Computed values

1. ZrNiP (P63/mmc): SCAN cell volume per atom 14.6 Å³/atom
2. rhombohedral AlGa<sub>5</sub>InP<sub>7</sub> (R3m, #160): r2SCAN0+SOC cell volume per atom 20.8 Å³/atom
3. NaHTe (P21/m): PBEsol (remark: without LO-TO splitting) highest-frequency Γ mode without LO–TO splitting 1949 cm^-1
4. monoclinic Nb<sub>2</sub>LuLaO<sub>8</sub> (Cm, #8), +2% biaxial strain in the (001) plane: PBEsol E<sub>strained</sub> − E<sub>unstrained</sub> 7.541 meV per atom, mean in-plane normal stress in the tension-positive convention 4.511 GPa
5. tetragonal In<sub>2</sub>Zn<sub>2</sub>Lu<sub>3</sub>Y (I4mm, #107): HSE06 formation energy from the elements -0.46 eV atom⁻¹
6. orthorhombic AgMgCsS<sub>2</sub> (Cmme, #67), +3% biaxial strain in the (010) plane, other dimensions held: PET-OMAD-S+D3(BJ) (machine-learned potential) (remark: without LO-TO splitting) highest-frequency Γ mode without LO–TO splitting 382 cm^-1
7. tetragonal CoZr<sub>2</sub> (I4/mcm, #140): LAK electronic density of states near the Fermi level (within about 0.4 eV) 0.985 states/eV per atom
8. tetragonal SnSc<sub>2</sub>MgN<sub>4</sub> (I-42m, #121): r2SCAN hole effective mass (harmonic mean over directions) 1.645 m0
9. MgGa2HfO6 (R3), +2.4% uniaxial strain along [11-20], other dimensions held: AK13 theoretical energy band gap 4.58 eV
10. cubic Ag<sub>5</sub>Sr (F-43m, #216): HISS+SOC electronic density of states near the Fermi level (within about 0.2 eV) 0.395 states/eV per atom
11. 4H hexagonal Ag, -2.4% uniaxial strain along [11-20]: r2SCAN length of lattice vector a 2.917 angstrom, lattice constant c 9.498 angstrom, density ρ 10.43 g/cc, mean distance to the closest neighbouring atom 2.840 angstrom, smallest first-neighbour distance of silver 2.840 angstrom, first-shell Ag bond distance (max.) 2.917 angstrom [expt.: unstrained Ag (P63/mmc): a = 2.886, c = 10 Å (diffraction); unstrained Ag (phase not stated): density = 10.5 g/cm³ (293 K, cubic)]
12. rhombohedral Ga<sub>4</sub>InN<sub>2</sub>As<sub>3</sub> (R3m, #160), at 6 GPa: optPBE-vdW lowest q = 0 optical phonon frequency ν<sub>opt</sub> (minus sign if imaginary) 24.46 cm^-1
13. orthorhombic Al<sub>6</sub>As<sub>5</sub>Sb (Pmm2, #25): r2SCAN (remark: doubtful) electron effective mass 0.29 m0
14. GaIn4BAs6 (Cm): HSE06 cell volume per atom 24.7 Å³/atom
15. triclinic GaB<sub>4</sub>AsP<sub>3</sub>Sb (P1, #1): HSE06 (remark: doubtful: it includes the strain energy of another functional's geometry) energy relative to the composition-weighted average of GaB<sub>4</sub>P<sub>4</sub>Sb and GaB<sub>4</sub>As<sub>4</sub>Sb in their I-4 forms 2.297 meV per atom
16. rhombohedral GaScN<sub>2</sub> (R-3m, #166), -1% uniaxial strain along [0001]: PBEsol lowest q = 0 optical phonon frequency ν<sub>opt</sub> (minus sign if imaginary) 140.4 cm^-1, directionally averaged lattice thermal conductivity κ<sub>L</sub> at 300 K 11.84 W/mK, phonon thermal conductivity κ<sub>ph</sub> in the plane normal to c at 300 K 12.63 W/mK, c-axis lattice thermal conductivity at 300 K 10.25 W/mK, average κ<sub>L</sub> at 300 K (isotopically pure) 11.92 W/mK
17. MgIn2S4 (P-42m): PET-MAD-S 1.6 (machine-learned potential) bulk modulus B 39 GPa
18. orthorhombic InPd<sub>2</sub>Gd (Immm, #71): r2SCAN cell volume per atom 19.6 Å³/atom [expt.: InPd2Gd (Fm-3m): volume = 19.27 Å³/atom (diffraction)]
19. trigonal Cd<sub>5</sub>MgS<sub>2</sub>Te<sub>4</sub> (P3m1, #156), at 1.5 GPa: GW (G0W0 from r2SCAN) theoretical energy band gap 1.22 eV
20. MoPt3 (P4/mmm): PET-OMAD-S (machine-learned potential) shear modulus (VRH average) 102.9 GPa, aggregate Young's modulus Y (VRH) 274.0 GPa, single-crystal elastic constant C11 456.9 GPa, single-crystal elastic constant C12 147.8 GPa, single-crystal elastic constant C13 205.5 GPa, single-crystal elastic constant C33 400.7 GPa
21. trigonal Hf<sub>2</sub>CN<sub>4</sub> (P-3m1, #164): r2SCAN (remark: without LO-TO splitting) highest-frequency Γ mode without LO–TO splitting 2113 cm^-1
22. tetragonal GaCa<sub>2</sub>AgTe<sub>4</sub> (I-42m, #121): MACE-MPA-0 (machine-learned potential) shear modulus (VRH average) 5.86 GPa, aggregate Young's modulus Y (VRH) 16.50 GPa, single-crystal elastic constant C11 38.79 GPa, single-crystal elastic constant C12 26.15 GPa, single-crystal elastic constant C13 27.48 GPa, single-crystal elastic constant C33 32.85 GPa
23. Sn2PtS4Se2 (C2/m), -1% biaxial strain in the (100) plane: rVV10 cell volume per atom 23.2 Å³/atom
24. β-AuTi<sub>3</sub> (Pm-3n, #223): r2SCAN+SOC electronic density of states near the Fermi level (within about 0.2 eV) 0.890 states/eV per atom